We ran OFR2 on Sc₂GeS in P3m1 and found that its V/N is 19 Å^3/atom. We ran HSE06+D3 on C₃H₂F₆O₄S₂ in P2₁ (at a pressure of 1 GPa) and found that its V/N is 12 Å^3/atom. Measurements on C3H2F6O4S2 (P21) at ambient pressure find a volume of 13.13 Å³/atom (294 K, diffraction). When Al₂CuCoRu₂Ti₂ in P4̄m2 (ordered, space group P4̄m2, 33% unlike pairs) is calculated with GGA-PBEsol, the V/N is 13 Å^3/atom. When 1T-platinum(IV) sulfide is calculated with r2SCAN+D3(BJ)-ATM, the V/N is 19 Å^3/atom. When it is measured, the volume is 18.26 Å³/atom (diffraction). We ran GGA-PBEsol on Ga₂MoSbO₈ in Cmmm (remark: not the ground state) and found that its V/N is 11 Å^3/atom. We ran r²SCAN on Pd4Ni4Pt in I4/mmm and found that its V/N is 13 Å^3/atom. When AlBPSb in Pm (under biaxial strain of -3% in the (001) plane) is calculated with N12, the V/N is 18 Å^3/atom. When NbTaV₂O₈ in Pnc2 (at a pressure of 12 GPa) is calculated with GGA-PBEsol, the V/N is 10 Å^3/atom. We ran HSE on Pd₂ZrZn in P6₃/mmc and found that its V/N is 17 Å^3/atom. When antimony in Pm3̄m is calculated with PET-OMAD-S (machine-learned potential), the V/N is 29 Å^3/atom. Measurements on it find a volume of 31.55 Å³/atom (diffraction). We ran PET-OMat-S (machine-learned potential) on CdZn₂Pd₃Y₃ in Amm2 and found that its V/N is 21 Å^3/atom. We ran GGA-PBEsol on nickel molybdate in Cmcm (FM configuration) and found that its V/N is 12 Å^3/atom.